At the PET-OMat-S (machine-learned potential) level, Zr2MoGe2 (P4/mbm) shows a volume of 18.0 Å^3/atom. According to SevenNet-0 (machine-learned potential), Ti6Pb2O (P-3m1, trigonal) has a volume of 16.9 Å^3/atom. At the GGA-PBEsol level, VNbO4 (C2/m, monoclinic) shows a volume of 12.4 Å^3/atom. At the EAM (force field) level, FeCoNi6 (Fm-3m, cubic) shows a volume of 11.0 Å^3/atom. At the GGA-PBEsol level, GdFe2B2 (I4/mmm, tetragonal) shows a volume of 12.1 Å^3/atom. According to r2SCAN meta-GGA, BaAgAlGaSn (C2, monoclinic) has a volume of 25.1 Å^3/atom. According to GGA-PBEsol, BaAuGe2 (Cmcm) has a volume of 23.9 Å^3/atom. According to r2SCAN+D4, Sr2Ca (I4/mmm, tetragonal) has a volume of 51.5 Å^3/atom. At the GGA-PBEsol level, SbAlTe3 (P2_1/m, monoclinic) shows a volume of 35.0 Å^3/atom. According to r2SCAN meta-GGA, ordered Mg2Sn0.5Ge0.5O4 (F-43m, cubic) has a volume of 10.6 Å^3/atom. According to r2SCAN+D3(BJ)-ATM, Mg2HfPt3 (P-3m1) has a volume of 16.5 Å^3/atom. According to GGA-PBEsol, ordered In0.8Al0.2N (I-4m2, tetragonal) has a volume of 14.3 Å^3/atom. At the r2SCAN+D4 level, Ca4O3F2 (C2/m, monoclinic) shows a volume of 15.2 Å^3/atom. At the DFT-LDA level, WO3 (P4/nmm, tetragonal) shows a volume of 13.6 Å^3/atom. Experimentally, it has a volume of 13.83 Å³/atom (diffraction). At the PET-MAD-S 1.6 (machine-learned potential) level, ordered Hf0.5Zr1.5Pd (P4mm, tetragonal) shows a volume of 19.9 Å^3/atom. According to GGA-PBEsol, CoPtO3 (Cmmm) has a volume of 10.4 Å^3/atom.